Calculated properties

Compound & Space group & Functional & Volume [Å³ per atom] & measured \\
\hline
B11 AgZr & P4/nmm & HSE & 20 & volume 19.85 Å³/atom (diffraction) \\
thallium vanadium sulfide (Tl3VS4) & I-43m & r²SCAN0 & 27 & volume 26.41 Å³/atom (diffraction) \\
hcp Cd & P63/mmc & vdW-DF3-opt2 & 22 & volume 21.59 Å³/atom (diffraction) \\
tremolite (Ca2Mg5Si8O24H2) & - & B3LYP & 11 & volume 11.03 Å³/atom (diffraction) \\
cubic lanthanum oxide & - & PET-MAD (a learned potential that was trained on r²SCAN), at its own relaxed structure and not DFT's & 18 & volume 18.62 Å³/atom (diffraction) \\
Heusler SnTiPd2 & Fm-3m & LAK & 17 & - \\
In2SrAs2 & P63/mmc & HSEsol & 28 & - \\
scacchite (manganese(II) chloride) & - & HSEsol & 24 & - \\
beta-NaFeO2-type lithium gallium selenide & - & PBE+D3 & 23 & volume 22.98 Å³/atom (diffraction) \\
CsCl-type CdTm & - & r²SCAN+rVV10 & 24 & volume 24.21 Å³/atom (diffraction) \\
V2GeC & P63/mmc & PBE+D3 & 12 & - \\
thorium(IV) nitride (Th3N4) & R-3m & r²SCAN0 & 17 & volume 16.94 Å³/atom (diffraction) \\
L12 Cu3Pt & - & r²SCAN & 13 & - \\
zinc-blende cadmium sulfide & - & revPBE+D3 & 25 & volume 24.81 Å³/atom (diffraction) \\
LiSrAl3N4 & P-1 & optB86b-vdW & 12 & - \\
CdI2-type magnesium iodide & - & SCAN & 36 & volume 34.18 Å³/atom (150 K, diffraction) \\